Ga4 Hf1 Sb4 Zr3 in No. 107 / PBEsol / average volume per atom: 21 Å^3/atom
In2 Ir1 in No. 140 / SevenNet-0 (machine-learned potential) / average volume per atom: 21 Å^3/atom
Au4 Ti1 in No. 87, +1.5% [100] uniaxial strain / MACE-MPA-0 (machine-learned potential) / average volume per atom: 17 Å^3/atom
Hg4 S2 Te3 Zn1 in No. 160 / r²SCAN / average volume per atom: 30 Å^3/atom
wurtzite SiGe in No. 186, under 3 GPa pressure / r²SCAN / average volume per atom: 21 Å^3/atom
Al2 Ga4 N4 P1 Sb1 in No. 8, +3% biaxial strain parallel to (100) / HSE06 / average volume per atom: 15 Å^3/atom
half-Heusler MgCuSb / PBEsol / average volume per atom: 19 Å^3/atom; vs experiment: volume 19.55 Å³/atom (diffraction)
Fr2CsScF6 in I4/m / r²SCAN+SOC / average volume per atom: 23 Å^3/atom
C1 N2 Si1 Ta4 in No. 25 / r²SCAN / average volume per atom: 12 Å^3/atom
H3 Na2 Rb1 in No. 71 / PBEsol / average volume per atom: 18 Å^3/atom
AgGaSe2O8 in C2/m, -2% biaxial strain in the (001) plane / r²SCAN+D3(BJ)-ATM / average volume per atom: 13 Å^3/atom
Al1 Nb1 in No. 62 / PBEsol / average volume per atom: 16 Å^3/atom